DFT results

| formula | symmetry | case | functional | remark | result | observed |
|---|---|---|---|---|---|---|
| B2 InRh | - | - | DFT (r2SCAN) | - | density of states within about 0.2 eV of the Fermi energy 0.590 states/eV per atom; average Fermi velocity 4.154 10⁵ m/s | - |
| SnZrS₂Se₂ | No. 164 | - | BEEF-vdW | doubtful: the gap is so narrow that the bands may be inverted | CBM effective mass 0.51 m0 | - |
| ordered In₀.₅Ga₀.₅Se | No. 160 | - | DFT-LDA | - | atomic volume 21.5 Å³ per atom | - |
| MgPb2SnS4 | C2/m | at 3 GPa | hybrid DFT (HSE06) | - | softest optical mode frequency at q = 0 (negative if unstable) 54.19 cm^-1 | - |
| Cd2Zn3S2Se3 | Imm2 | -0.75% uniaxial strain along [010] | DFT (PBEsol) | doubtful | mean high-frequency relative permittivity 7.173; mean long-wavelength refractive index 2.678 | - |
| RuSrP | No. 129 | - | GAM | - | density of states within about 0.4 eV of the Fermi energy 0.528 states/eV per atom | - |
| Cu₂GeS₄ | No. 121 | - | DFT (PBEsol) | - | softest optical mode frequency at q = 0 (negative if unstable) 99.85 cm^-1 | - |
| FeCuBaYO₅ | No. 99 | +2% uniaxial deformation along [001] | DFT (r2SCAN) | not the ground state | unit-cell edge length a 3.854 Å; lattice parameter c 7.906 Å; mass density 6.020 g/cm³; average nearest-neighbor distance 2.067 Å; shortest O nearest-neighbour distance 1.836 Å; longest O bond length in the first coordination shell 2.001 Å | unstrained FeCuBaYO5 (P4mm): a = 3.871, c = 7.663 Å (powder XRD) |